First-principles data

r²SCAN+U run on Zn2Mo3O8 (P6_3mc) finished: volume = 11 Å³/atom [measured: volume 11.03 Å³/atom (293 K, diffraction)]
r²SCAN+U run on Y2NiCoO6 (R-3) finished: formation energy = -2.5 eV/atom
DFT (PBEsol) run on BaBe2N2 (I4/mcm), temperature: 300 finished: lattice thermal conductivity in its best direction at 300 K by the Boltzmann equation in PBEsol = 15.16 W/(m K), lattice thermal conductivity in its worst direction at 300 K by the Boltzmann equation in PBEsol = 4.69 W/(m K), ratio of the best direction's lattice thermal conductivity to the worst's at 300 K by the Boltzmann equation in PBEsol = 3.23, mean lattice thermal conductivity with one isotope of each element at 300 K by the Boltzmann equation in PBEsol = 11.72 W/(m K), mean width of the phonons, as a share of their frequency, at 300 K by the Boltzmann equation in PBEsol = 1.8 %, share of the lattice thermal conductivity that is tunnelling between modes at 300 K by the Boltzmann equation in PBEsol = 2 %
r²SCAN+rVV10 run on Ca2H3Br (P-3m1) finished: magnetic moment = 0.0 μB/atom
linear response in PBEsol run on Sc2OsIn (Fm-3m) finished: electron-phonon coupling λ = 0.36
hybrid DFT (HSE06) run on LiBH4 (Cc) finished: computed band gap = 7.9 eV
r²SCAN+rVV10 run on AlAsO4 (I-4) finished: highest vibration at Γ, without the longitudinal shift = 969 cm⁻¹, strongest Raman line between 120 and 400 cm⁻¹ = 382 cm⁻¹, scattering efficiency of the strongest Raman line between 120 and 400 cm⁻¹ = 110.1 10⁻⁹ per cm and steradian, scattering efficiency of all the Raman lines between 120 and 400 cm⁻¹, longitudinal ones aside = 148.9 10⁻⁹ per cm and steradian, share of the strongest Raman line between 120 and 400 cm⁻¹ in the spectrum's area = 51 %
r²SCAN+rVV10 run on CsZn3PI4 (P3m1), temperature: 300 finished: lattice thermal conductivity in its best direction at 300 K by the Boltzmann equation in r2SCAN = 0.25 W/(m K), mean lattice thermal conductivity with one isotope of each element at 300 K by the Boltzmann equation in r2SCAN = 0.25 W/(m K), share of the heat-carrying phonons' scattering that is by four-phonon collisions at 300 K by the Boltzmann equation in r2SCAN = 24 %, free path beyond which half of the heat is carried at 300 K by the Boltzmann equation in r2SCAN = 2.1 nm
r²SCAN's bands with HSE06's correction to the gap (with spin-orbit coupling) run on 4H-SnS2, temperature: 600, doping: 20 finished: computed band gap with spin-orbit coupling, negative for an overlap = 2.15 eV
DFT (r2SCAN) run on half-Heusler LiCdAs (F-43m) finished: computed least direct gap = 0.44 eV
DFT (r2SCAN) run on Na2HfF6 (P-3m1) finished: formation energy = -3.5 eV/atom
r²SCAN+rVV10 run on Rb2NiP (P-3m1) finished: volume = 30 Å³/atom
r²SCAN+rVV10 run on Cs3Zr4Se8 (R-3m) finished: density = 5.29 g/cm³, energy above competing phases = 29 meV/atom, cohesive energy = 4.80 eV/atom, states at Fermi level = 0.42 per eV per atom
DD-r²SCANH with spin-orbit coupling run on KLaSn2O6 (Pmn2_1) finished: computed band gap = 4.5 eV
hybrid DFT (HSE06) run on W3O6(BO3)2 (Cm) finished: computed least direct gap = 3.78 eV, computed band gap with spin-orbit coupling = 3.73 eV
DFT (r2SCAN) run on NaAl2Ge (P4/nmm) finished: density = 3.16 g/cm³, cohesive energy = 3.20 eV/atom, states at Fermi level = 0.228 per eV per atom
r²SCAN+rVV10 run on zinc-blende GaSb (F-43m) finished: largest coupling of a longitudinal thickness vibration = 0.4 %, largest longitudinal piezoelectric strain coefficient = 2.9 pC/N, largest longitudinal piezoelectric stress coefficient = 0.26 C/m², largest longitudinal piezoelectric voltage coefficient = 20.2 mV m/N, hydrostatic piezoelectric coefficient = 0.0 pC/N, largest piezoelectric shear coefficient = 5.1 pC/N
PET-OMAD, Reuss's bound at 300 K (on a structure that the potential relaxed and DFT didn't) run on MgAlHf2N4 (I-4m2) finished: Reuss bulk modulus at 300 K by a learned potential = 242 GPa
phonons alone in r²SCAN, at 300 K run on LiPt2Zn (Fm-3m) finished: mean free path of electrons at 300 K in r2SCAN = 30.3 nm
DFT (r2SCAN) run on GaSi3P (Pmn2_1) finished: density-of-states mass of the electrons = 1.06 mₑ, electron mass in the lightest direction = 0.31 mₑ, electron mass in the heaviest direction = 0.40 mₑ, electrons' distance to the next band at their edge = 0.03 eV, density-of-states mass of the holes = 0.72 mₑ, hole mass in the lightest direction = 0.24 mₑ
DFT (r2SCAN) run on ThSiO4 (P21/c) finished: volume = 12 Å³/atom [measured: volume 12.38 Å³/atom (diffraction)]
a switching path (energies and Berry phases in r²SCAN+D4) run on MoO3·H2O (P21) finished: ideal switching field = 16.7 MV/cm
DFT (PBEsol) run on monoclinic MoO2 (P2_1/c) finished: formation energy = -2.0 eV/atom [measured: formation enthalpy -586 kJ/mol (monoclinic, 298 K)]
DFT (r2SCAN) run on TiPN3 (P2_1) finished: density = 3.01 g/cm³, cohesive energy = 5.40 eV/atom
strained cells' levels (r²SCAN, without spin-orbit coupling) run on γ-Sn3N4 finished: electrons' deformation potential = 8.4 eV
DFT (r2SCAN) run on LaFeN2 (I-42d) finished: magnetic moment = 0.0 μB/atom
DFT (r2SCAN) run on CaPtGe (Pnma) finished: share of sunlight that a flat surface absorbs = 43 %, plasmonic quality −ε1/ε2 at 633 nm = 0.38, reflectance at 633 nm = 55 %, transmittance of daylight through a film 10 nm thick = 47 %, contrast of the reflectance between polarisations at 633 nm = 31 points
DFT (r2SCAN) run on PbS (C2/m) finished: hole mass in the heaviest direction = 0.53 mₑ, holes' distance to the next band at their edge = 0.35 eV, electrons' least distance to the next band, among the states near their edge = 0.11 eV, holes' least distance to the next band, among the states near their edge = 0.22 eV, distance from the electrons' edge to the other spin's = 0.00 eV, distance from the holes' edge to the other spin's = 0.00 eV [measured: PbS (Fm-3m): hole mass 0.1 m_e (approximate)]
the learned potential PET-MAD, at its own relaxed structure and not DFT's run on Tl2Mg2Te3 (R-3m) finished: volume in a learned potential, at its own relaxed structure = 35.78 Å³ per atom, formation energy in a learned potential, at its own relaxed structures = -0.721 eV per atom, energy above rivals in a learned potential, at its own relaxed structures = 66 meV per atom
r²SCAN+rVV10 run on NaGaTe2 (I4/mcm) (remark: without LO-TO splitting) finished: highest zone-center phonon = 233 cm-1
DFT (r2SCAN) run on HfTa2C2 (R-3m) finished: resistivity at 300 K = 12 μΩ cm
DFT (r2SCAN) run on Sc2PS (R-3m) finished: formation energy = -2.0 eV/atom